Simulation summary

Task: estimate the PBEsol result for MgO (space group Fm-3m) (-0.8% uniaxial strain along [001]) (remark: without LO-TO splitting).
Answer: highest zone-center phonon 420 cm-1
Measurements on unstrained MgO (rocksalt, Fm-3m) find a highest zone-centre phonon of 396 cm⁻¹ (single crystal, 300 K, infrared spectroscopic ellipsometry).

Q: What does PBEsol give for hexagonal close-packed Zn (remark: without LO-TO splitting)?
A: The highest zone-center phonon is 136 cm-1.
In experiments on it, the highest zone-centre phonon is 4.57 THz (hcp, 80 K, Γ3+ mode).

Task: estimate the PBEsol result for BNO4 (space group I-4) (remark: without LO-TO splitting).
Answer: highest zone-center phonon 974 cm-1

Q: What does PET-OMat-S (machine-learned potential) give for AgCu2Sn (space group P-6m2, no. 187) (remark: without LO-TO splitting)?
A: The highest zone-center phonon is 229 cm-1.

Task: estimate the PET-OMat-S (machine-learned potential) result for CdP2O6 (space group P-31m, no. 162) (remark: without LO-TO splitting).
Answer: highest zone-center phonon 872 cm-1

Task: estimate the PET-MAD-S 1.6 (machine-learned potential) result for TaMo2CN2 (space group P-6m2, no. 187) (remark: without LO-TO splitting).
Answer: highest zone-center phonon 631 cm-1

Q: What does PBEsol give for hexagonal close-packed Y (remark: without LO-TO splitting)?
A: The highest zone-center phonon is 153 cm-1.

Task: estimate the PBEsol result for cooperite (PtS) (remark: without LO-TO splitting).
Answer: highest zone-center phonon 475 cm-1